We ran DFT (PBEsol) on phosphorus on a lattice site (P_C) in cubic diamond (C) (1 in 32) and found that its calculated largest energy gap near the Fermi level is 3.539 eV and its calculated energy gap between occupied and unoccupied states is 0.000 eV. When undoped C (diamond, Fd-3m) is measured, the band gap is 5.48 eV (0 K).
When InAl2N3 in Cmc21 is calculated with mBJ, the calculated largest energy gap near the Fermi level is 2.494 eV and the calculated energy gap between occupied and unoccupied states is 2.494 eV.
When zirconium on the hafnium site (Zr_Hf) in Hf3GeO8 in P-43m (1 in 6) is calculated with PBE0, the calculated largest energy gap near the Fermi level is 6.454 eV and the calculated energy gap between occupied and unoccupied states is 6.454 eV.
When silver on the strontium site (Ag_Sr) in SrH2 in Fm-3m (1 in 16) is calculated with rSCAN, the calculated largest energy gap near the Fermi level is 1.556 eV and the calculated energy gap between occupied and unoccupied states is 0.000 eV.
We ran DFT (r2SCAN) on magnesium on the silicon site (Mg_Si) (site 2 of 7) in GeSi11 in Pmm2 (1 in 22) and found that its calculated largest energy gap near the Fermi level is 0.451 eV and its calculated energy gap between occupied and unoccupied states is 0.451 eV.
When GeSi2N4 in P2_1/m is calculated with hybrid DFT (HSE06), the calculated largest energy gap near the Fermi level is 5.275 eV and the calculated energy gap between occupied and unoccupied states is 5.275 eV.
When a neutral Y vacancy (site 1 of 3) in Y3GaAlN5 in Cm (30-atom cell) is calculated with vdW-DF-cx (remark: doubtful: the moment doesn't fit the electron count, so bands are partly filled on this k-mesh), the calculated largest energy gap near the Fermi level is 1.225 eV and the calculated energy gap between occupied and unoccupied states is 0.000 eV.
When ZrHfGe2O8 in I-4 is calculated with HSE06@PBE, the calculated largest energy gap near the Fermi level is 6.157 eV and the calculated energy gap between occupied and unoccupied states is 6.157 eV.
We ran DFT (LDA) on a neutral Mn-on-Li antisite (site 2 of 3) in layered Li2MnO3 in C2/m (36-atom cell) (remark: doubtful: the moment doesn't fit the electron count, so bands are partly filled on this k-mesh) and found that its calculated largest energy gap near the Fermi level is 0.595 eV and its calculated energy gap between occupied and unoccupied states is 0.000 eV. Experimentally, undoped Li2MnO3 (C2/m) has a band gap of 2.17 eV (powder, diffuse reflectance).
When AlSb is calculated with PBE+D3(BJ), the calculated largest energy gap near the Fermi level is 1.298 eV and the calculated energy gap between occupied and unoccupied states is 1.298 eV. When it is measured, the band gap is 1.58 eV (indirect).
We ran PBE0 on a neutral O vacancy (site 2 of 4) in Hf4Ti2SiGeO16 in P-4m2 (24-atom cell) and found that its calculated largest energy gap near the Fermi level is 3.427 eV and its calculated energy gap between occupied and unoccupied states is 2.870 eV.
We ran DFT (r2SCAN) on a neutral Al vacancy (next to 4 As) in Al2Ga2PAs3 in Pm (32-atom cell) (remark: doubtful: the moment doesn't fit the electron count, so bands are partly filled on this k-mesh) and found that its calculated largest energy gap near the Fermi level is 1.181 eV and its calculated energy gap between occupied and unoccupied states is 0.000 eV.
We ran DFT (PBEsol) on a neutral oxygen-site vacancy (V_O) (3-fold site) in ordered Sn0.5Si0.5O2 in P-42_1m (24-atom cell) and found that its calculated largest energy gap near the Fermi level is 1.799 eV and its calculated energy gap between occupied and unoccupied states is 1.799 eV.
We ran DFT (PBEsol) on chlorine on the fluorine site (Cl_F) (site 4 of 4) in Al2GaF9 in Cmmm (1 in 18) and found that its calculated largest energy gap near the Fermi level is 4.291 eV and its calculated energy gap between occupied and unoccupied states is 4.291 eV.
When WMoS2Te2 in Cm is calculated with r2SCAN+rVV10, the calculated largest energy gap near the Fermi level is 0.812 eV and the calculated energy gap between occupied and unoccupied states is 0.812 eV.
We ran DFT (LDA) on ordered Ga0.75Al0.25As in Pmm2 and found that its calculated largest energy gap near the Fermi level is 0.538 eV and its calculated energy gap between occupied and unoccupied states is 0.538 eV. Experimentally, Ga0.75Al0.25As (alloy, F-43m) has a band gap of 1.81 eV (film, 300 K, direct, reflectivity).
We ran GFN1-xTB (tight binding) on ordered MoS0.25Se1.75 in Cm (remark: doubtful: it relaxed to a cell whose proportions differ from the given one's by over 8%) and found that its calculated largest energy gap near the Fermi level is 0.954 eV and its calculated energy gap between occupied and unoccupied states is 0.954 eV.
When B1 PbTe is calculated with HSE06@PBE, the calculated largest energy gap near the Fermi level is 1.001 eV and the calculated energy gap between occupied and unoccupied states is 1.001 eV. As measured, it has a band gap of 0.32 eV (rock salt, 300 K, earlier experiment).
We ran DFT (r2SCAN) on ordered Mg0.6Zn0.4O in R-3m and found that its calculated largest energy gap near the Fermi level is 3.655 eV and its calculated energy gap between occupied and unoccupied states is 3.655 eV.
We ran r2SCAN+D3(BJ)-ATM on the neutral sulfur self-interstitial (S_i) in ordered HfS1.5Se0.5 in P3m1 (24-atom cell) and found that its calculated largest energy gap near the Fermi level is 1.034 eV and its calculated energy gap between occupied and unoccupied states is 1.034 eV.
When Ge substituting for Sc (3-fold site) in a sheet of Sc2SeTe2 (12.5% Ge) is calculated with r2SCAN+rVV10, the calculated largest energy gap near the Fermi level is 0.720 eV and the calculated energy gap between occupied and unoccupied states is 0.000 eV.
When mercury on the gallium site (Hg_Ga) in a sheet of GaSe (under -1% of biaxial strain in its plane, 25% Hg) is calculated with PBE+D3(BJ), the calculated largest energy gap near the Fermi level is 1.664 eV and the calculated energy gap between occupied and unoccupied states is 0.000 eV.
We ran revPBE on half-Heusler PtScSb and found that its calculated largest energy gap near the Fermi level is 0.650 eV and its calculated energy gap between occupied and unoccupied states is 0.650 eV.
When a neutral antimony antisite on the tellurium site (Sb_Te) (next to 2 Bi and 1 Sb) in a sheet of BiSbSTe2 (20-atom cell) is calculated with hybrid DFT (HSE06), the calculated largest energy gap near the Fermi level is 0.997 eV and the calculated energy gap between occupied and unoccupied states is 0.000 eV.